{"compound": "magnesium nickel tantalum oxide MgNi2Ta2O8", "space_group": "C2/c", "method": "PBE+U", "net spin moment [μB/atom]": 0.31}
{"compound": "indium lead silicide InPbSi", "space_group": "P63/mmc", "method": "MACE-MPA-0 (machine-learned potential)", "wavenumber of the lowest-lying optical phonon at the Brillouin zone centre (negative if imaginary) [1/cm]": -35.88}
{"compound": "WC-type molybdenum monophosphide", "method": "DFT-PBE", "volume per atom [Å3/atom]": 14.6, "measured": "volume = 14.35 Å³/atom (diffraction)"}
{"compound": "GeSiTi", "space_group": "C2/c", "system": "under biaxial strain of +0.8% in the (001) plane", "method": "WC", "electronic density of states near the Fermi level (within about 0.2 eV) [states/eV per atom]": 0.359}
{"compound": "K2TiO3 (potassium metatitanate)", "space_group": "Immm", "method": "MACE-MPA-0 (machine-learned potential)", "volume per atom [Å3/atom]": 14.0}
{"compound": "In8PAs7", "space_group": "R3", "system": "-1.5% uniaxial strain along [1-100]", "method": "DFT-PBE", "avg. transverse strain ε_T [%]": 0.426}
{"compound": "ordered Ga1.5Al0.5BN3", "space_group": "Cm", "method": "rev-vdW-DF2", "remark": "doubtful", "directionally averaged hole effective mass (harmonic mean) [m0]": 0.767}
{"compound": "beta-strontium disilicide", "system": "under biaxial strain of +1.5% in the (110) plane", "method": "DFT-PBE", "electronic density of states near the Fermi level (within about 0.2 eV) [states/eV per atom]": 0.320, "ΔE vs. the undeformed cell [meV per atom]": 4.126, "mean biaxial stress (tension positive) [GPa]": 1.914}